- orthorhombic O6 Si2 Sn1 (C222): DFT-r2SCAN V/N 16.1 Å3/atom
- rhombohedral Ni1 Pt1 Te2 (R3m), +2.25% biaxial strain in the (0001) plane: DFT (LDA) V/N 20.9 Å3/atom
- orthorhombic Hf2 Ir1 O8 Ta1 (Cmm2): DFT-r2SCAN V/N 11.9 Å3/atom
- tetragonal magnesium germanium nitride (I-42d): DFT (LDA) V/N 11.5 Å3/atom
- rhombohedral Co2 Fe1 Pd2 (R3m): DFT-PBEsol V/N 12.5 Å3/atom
- monoclinic Co2 Fe4 Ni1 Pt1 (C2/m): DFT-PBE V/N 12.1 Å3/atom
- trigonal Al1 Co1 Cu1 (P3m1): MACE-MPA-0 (machine-learned potential) V/N 12.2 Å3/atom
- orthorhombic Hf1 Si4 W1 (Amm2): vdW-DF-cx V/N 15.1 Å3/atom
- rhombohedral S1 Se1 Zn2 (R3m): Stillinger-Weber (force field) V/N 21.4 Å3/atom
- Sr2TiTaO6 (P4/mmm), +1.5% uniaxial strain along [100]: WC V/N 12.6 Å3/atom
- CrO2 (Pnma), spins alternating (010) planes: DFT-PBEsol V/N 10.1 Å3/atom [observed: CrO2 (P42/mnm): volume 9.50 Å³/atom (diffraction)]
- orthorhombic Al3 As4 Ga1 (Amm2), -3% uniaxial strain along [100]: CHGNet 0.3.0 (machine-learned potential) V/N 23.5 Å3/atom
- CoAg (R-3m), at 12 GPa: DFT-PBE V/N 13.5 Å3/atom
- rhombohedral C2 Si1 Zr1 (R3m), +3% biaxial strain in the (0001) plane: PET-OMat-S (machine-learned potential) V/N 14.1 Å3/atom
- H2NiO2 (C2/m): rVV10 V/N 7.9 Å3/atom [observed: H2NiO2 (P-3m1): volume 7.80 Å³/atom (293 K, diffraction)]
- trigonal Cd2 Mg1 S4 Zn1 (P3m1), -0.8% uniaxial strain along [11-20]: PET-OMat-S (machine-learned potential) V/N 23.8 Å3/atom